First-principles data

tantalum niobium tungsten oxide (Ta2NbWO8) (space group No. 44), (001)-plane biaxial strain: -1.6% by DFT-r2SCAN => D(E) averaged from about 0.4 eV below to about 0.4 eV above EF 0.304 states/eV per atom
sodium silver chromium oxide (NaAg4CrO4) (space group No. 59) by DFT-r2SCAN => magnetization M 0.28 μB per atom
Al2TaNbN4O2 (space group P1) by DFT-PBE => directionally averaged hole effective mass (harmonic mean) 2.295 m_e
yttrium indium gallium oxide (Y2InGaO6) (space group No. 146), 16 GPa by WC => calculated Eg 3.04 eV
Ta3VO10 (space group Amm2) by DFT-r2SCAN (remark: doubtful) => directionally averaged hole effective mass (harmonic mean) 4.199 m_e
molybdenum nitride (MoN) (space group No. 194), (0001)-plane biaxial strain: +0.8% by SevenNet-l3i5 (machine-learned potential) => volume per atom 10.3 Å3/atom; vs lab value: unstrained MoN (P63mc): volume 10.01 Å³/atom (diffraction)
TiNi2Cu (space group Fm-3m) by PET-OMat-S (machine-learned potential) => volume per atom 12.2 Å3/atom
PbHfCSn (space group R3m) by PET-OMAD-S (machine-learned potential) (remark: doubtful: it includes the strain energy of another functional's geometry) => formation energy 0.25 eV per atom